Q: What does LDA give for CoTa (Pnma)?
A: The density of states N(E) averaged over approximately EF ± 0.2 eV is 0.666 states/eV per atom.

Q: What does PBEsol give for NiFe7 (Pmmm) ((100) in-plane biaxial strain of -2%)?
A: The cell length a is 2.884 Å, the b-axis length is 3.874 Å, the cell length c is 7.762 Å, the density is 8.608 g/cm^3, the average nearest-neighbor distance ⟨dNN⟩ is 2.408 Å and the distance from nickel to the closest atom in its first coordination shell is 2.415 Å.

Q: What does r²SCAN give for AgIn4AlSe8 (P-42m)?
A: The formation energy from the elements is -0.70 eV/atom.

Task: estimate the PBEsol result for perovskite MnTlF3.
Answer: theoretical E_gap 1.74 eV

Q: What does r²SCAN give for In2GaPBi2 (I-4m2) (lattice fixed to that of In2GaPSb2)?
A: The bulk modulus K is 60 GPa.

Task: estimate the RPA@r2SCAN result for NbScP2 (P4/mmm).
Answer: formation energy from the elements -1.12 eV/atom

Q: What does LDA give for TaAuLi2Se2S2 (Fmm2)?
A: The hole conductivity effective mass (directional harmonic mean) is 1.096 m_e.

Task: estimate the HSE06+D3 result for CO2 (Pbcn).
Answer: theoretical E_gap 8.35 eV

Task: estimate the r²SCAN result for In2PdNi (Pmm2) ((001) in-plane biaxial strain of +0.5%).
Answer: density of states N(E) averaged over approximately EF ± 0.4 eV 0.397 states/eV per atom, strain energy per atom 0.527 meV/atom and average in-plane stress (tensile positive) 0.921 GPa

Task: estimate the HSE12s result for BiInKCs (R3m) (under 1.5 GPa).
Answer: theoretical Eg^dir 1.016 eV

Task: estimate the rVV10 result for C3H2F6O4S2 (P21) (under 1 GPa).
Answer: volume 11.6 Å3/atom
Experimentally, C3H2F6O4S2 (P21) at ambient pressure has a volume of 13.13 Å³/atom (294 K, diffraction).

Q: What does HSE06 give for Fe3Sr3Si2SbO14 (P321) (120° spin structure)?
A: The theoretical E_gap is 4.23 eV.

Task: estimate the PET-OMAD-S (machine-learned potential) result for Cu6LaAs2 (P4/mmm).
Answer: volume 15.2 Å3/atom

Task: estimate the HSE06+D3(BJ) result for C2H6N10O2 (P-1) (under 4 GPa).
Answer: theoretical Eg^dir 4.437 eV

Q: What does GW (G₀W₀@PBEsol) give for ordered Ge0.5Sn0.25Si0.25O2 (Pmmm) (+1% [001] uniaxial strain)?
A: The theoretical Eg^dir is 3.677 eV.

Q: What does HSE06 give for ordered Hf0.75Zr0.25O2 (Cmmm)?
A: The theoretical E_gap is 5.09 eV.

Q: What does PET-MAD-S 1.6 (machine-learned potential) give for tetragonal PbCsBr3 (-1% [001] uniaxial strain)?
A: The strain energy per atom is 0.565 meV/atom and the uniaxial stress (tension positive) is -0.432 GPa.

Task: estimate the r2SCAN+D4 result for Ba2InO4 (I4/mmm).
Answer: formation energy from the elements -2.31 eV/atom

Q: What does r2SCAN+rVV10 give for Mn4Pt3 (R3) (remark: not the ground state)?
A: The formation energy from the elements is -0.44 eV/atom.

Q: What does HSE06 give for Hf3ZrC3N (Amm2) (remark: doubtful: it includes the strain energy of another functional's geometry)?
A: The formation energy from the elements is -1.35 eV/atom.

Q: What does PET-OMAD-S (machine-learned potential) give for CdLiLaAs2 (P3m1)?
A: The bulk modulus K is 60 GPa.

Q: What does PET-OMAD-S (machine-learned potential) give for Mg3RuPd2Sn3 (P-62m)?
A: The formation energy from the elements is -0.49 eV/atom.

Task: estimate the MACE-MPA-0 (machine-learned potential) result for Ti5Ni4Al (P4/mmm).
Answer: lowest optical phonon frequency at Γ (imaginary shown as negative) 55.71 1/cm

Q: What does r²SCAN give for Ti4Mo3 (Cm) (+2% biaxial strain in the (010) plane)?
A: The longest Mo–X distance (X = first-shell neighbor) is 3.440 Å and the out-of-plane strain ε⊥ for the (010) orientation is -1.484 %.

Task: estimate the PBEsol result for K2SnF6 (P-3m1).
Answer: theoretical E_gap 5.26 eV

Q: What does rev-vdW-DF2 give for AlSe2 (Pa-3)?
A: The density of states N(E) averaged over approximately EF ± 0.4 eV is 0.632 states/eV per atom and the energy relative to the P1 phase is 92.75 meV/atom.

Task: estimate the mBEEF result for ordered Ta0.5Nb0.5SiP (Pm) (lattice fixed to that of TaNbAs2P2).
Answer: theoretical E_gap 0.00 eV

Task: estimate the TASK result for ordered Ga0.8Al0.2P (I-4m2) (under 3 GPa).
Answer: theoretical Eg^dir 2.285 eV

Q: What does revTPSS give for HfSr3GeO7 (I4mm)?
A: The me* is 0.48 m_e.

Q: What does PBEsol give for Al5PtCo2Ag2 (C2/m)?
A: The volume is 13.7 Å3/atom.

Task: estimate the PBEsol result for double perovskite WCoBa2O6.
Answer: bulk modulus K 149 GPa

Task: estimate the TM result for Bi5SnS5 (C2/m) (remark: doubtful: it includes the strain energy of another functional's geometry).
Answer: formation energy from the elements -0.20 eV/atom